According to LDA, Ge2SbScTe5 (#156) (remark: doubtful: it includes the strain energy of another functional's geometry) has a formation energy of -0.39 eV/atom.

At the GGA-PBEsol level, ZrTi3O8 (Immm) shows a formation energy of -3.21 eV/atom.

At the SevenNet-0 (machine-learned potential) level, NiPtV (#15) shows a formation energy of -0.46 eV/atom.

At the GGA-PBEsol level, RuNiCu (I4mm) shows a formation energy of 0.17 eV/atom.

According to PBE+D3(BJ), AgPb4S4Se4 (#160) (remark: doubtful: it includes the strain energy of another functional's geometry) has a formation energy of -0.09 eV/atom.

At the r²SCAN level, SiGe (Cm) (remark: doubtful: it includes the strain energy of another functional's geometry) shows a formation energy of 0.02 eV/atom.

According to WC, CGe2Si (#8) (remark: doubtful: it includes the strain energy of another functional's geometry) has a formation energy of 0.44 eV/atom.

In experiments on LiNbO3 (R3c), the formation enthalpy is -1342 kJ/mol (rhombohedral, powder, 298 K, oxide melt solution calorimetry with thermochemical cycle). According to RPBE, ferroelectric LiNbO3 (#161) has a formation energy of -2.44 eV/atom.

According to r²SCAN, Cs4O6SW (#143) (remark: doubtful: it includes the strain energy of another functional's geometry) has a formation energy of -1.89 eV/atom.

According to LDA, InCuNiSn (F-43m) (remark: doubtful: it includes the strain energy of another functional's geometry) has a formation energy of 0.36 eV/atom.

At the MACE-MPA-0 (machine-learned potential) level, N2OTiZr (#8) shows a formation energy of -2.00 eV/atom.

At the SCAN level, CdMg2As2 (P-3m1) shows a formation energy of -0.46 eV/atom.

As measured, BF4Li (orthorhombic) has a formation enthalpy of -1876 kJ/mol, or -3.241 eV/atom (298.15 K). According to SevenNet-0+D3(BJ) (machine-learned potential), BF4Li (#63) has a formation energy of -2.94 eV/atom.

According to r²SCAN, CuNaO2 (#36) has a formation energy of -1.11 eV/atom.

According to r²SCAN, Hg7Se2Te5 (#160) has a formation energy of -0.19 eV/atom.

At the GGA-PBE level, HfNbO4 (#65) (remark: doubtful) shows a formation energy of -2.91 eV/atom.

In experiments on CaO (Fm-3m), the formation enthalpy is -635.09 kJ/mol (lime, 298 K, calorimetry). According to r²SCAN, rock-salt CaO (#225) has a formation energy of -3.25 eV/atom.

According to rev-vdW-DF2, Al3Ru2Ti (#47) (remark: doubtful: it includes the strain energy of another functional's geometry) has a formation energy of -0.51 eV/atom.

At the PET-OMat-S (machine-learned potential) level, S3Sb2Sc2Te3 (#8) shows a formation energy of -0.76 eV/atom.

According to rev-vdW-DF2, Ag2Ga2SSe3 (#156) (remark: doubtful: it includes the strain energy of another functional's geometry) has a formation energy of -0.11 eV/atom.

According to PET-OMat-S (machine-learned potential), Co3Fe2Ni3 (#115) has a formation energy of -0.04 eV/atom.

According to r²SCAN, β-AgLi (#221) has a formation energy of -0.16 eV/atom.

At the GGA-PBEsol level, Al5GaSb6 (#6) shows a formation energy of -0.11 eV/atom.

At the r²SCAN level, Al6CoCu2 (#164) (remark: doubtful: it includes the strain energy of another functional's geometry) shows a formation energy of -0.22 eV/atom.